Computed values

| formula | symmetry | system | functional | theoretical lowest direct band-gap energy E_dir [eV] | measured |
|---|---|---|---|---|---|
| α-cristobalite SiO2 | P4_12_12 | (101) surface plane, 4.1 Å thick film | HISS | 8.406 | bulk SiO2 (P42/mnm): optical gap = 8.75 eV (single crystal, 290 K, optical absorption threshold) |
| CsO | Cmce | (110) surface plane, 15.9 Å thick film | r2SCAN | 1.585 | - |
| BeZn2Te3 | - | (100)-oriented slab, ~8 Å slab cut parallel to {110} of the cubic parent structure, with O occupying the outermost Te sites | r2SCAN | 1.526 | - |
| BiTeCl | P63mc | sheet, 3 layers | HSE06@PBE | 1.046 | BiTeCl (P63mc): band gap = 0.77 eV (an absorption edge that doping may raise slightly, at 5 K, by infrared transmission, on thin flakes) |
| HfTiS4 | P2_1 | (100) surface plane, 5.8 Å thick film | HSE06 | 0.854 | - |
| CsSbF4 | C2 | (100) surface plane, 3.8 Å thick film | HSE03 | 5.638 | - |
| Sr3AsSb | Pmmn | (100) surface, 7.1 Å film | HSE06 | 0.593 | - |
| InAl4PSb4 | I-4 | (100) surface plane, 14.4 Å thick film | r2SCAN | 0.731 | - |
| CdZn4S2Te3 | Cm | (010) surface plane, 8.3 Å thick film | HISS | 3.157 | - |
| InAlS2Se | Cmc21 | sheet, 1 layer | HSE06+D3 | 3.209 | - |
| rutile MgF2 | P4_2/mnm | (110) surface plane, 16.4 Å thick film | HISS | 9.453 | bulk MgF2 (P42/mnm): band gap = 12.0 eV |
| CdZn3Te4 | Cm | (010) surface, 4.4 Å film | HSE06 | 3.079 | - |
| KSnH | P21/m | (010) surface, 6.9 Å film | HLE16 | 2.003 | - |
| TiSn4Se10 | C2/m | 2D form, 2-layer-thick film | HSE06+D3 | 1.325 | - |
| hexagonal BN | - | 2D form, 2-layer-thick film | HSE06 | 6.144 | BN (hexagonal (h-BN), P63/mmc): smallest direct gap = 6.45 eV (film, doped, 300 K, photocurrent excitation spectroscopy) |
| Sc2S3 | C2/c | (010) surface plane, 5.4 Å thick film | HSE06 | 2.920 | bulk Sc2S3 (Fddd): band gap = 2.8 eV |
| GeAsSe | C2/m | - | HSE06+D3 | 1.361 | - |
| Ag2GeSSe2 | Cmc2_1 | (100) surface plane, 18.2 Å thick film | vdW-DF3-opt2 | 0.517 | - |
| ZnMoO4 | C2/c | 2D form, 1 monolayer | vdW-DF-C09 | 3.049 | bulk ZnMoO4 (wolframite, P2/c): band gap = 3.22 eV |
| In4GaP4As | Imm2 | - | TM | 0.669 | - |
| NaAuSe2 | P2_1/c | (100) surface plane, 13.6 Å thick film | vdW-DF-cx | 0.884 | - |
| TiGeO4 | I-4m2 | (100) surface plane, 5.6 Å thick film | r2SCAN | 2.792 | - |
| Sr4Sb2O | I4mm | (100) surface, 4.9 Å film | r2SCAN | 0.996 | - |
| CaPtH4 | Immm | (100) surface plane, 11.6 Å thick film | HISS | 2.669 | - |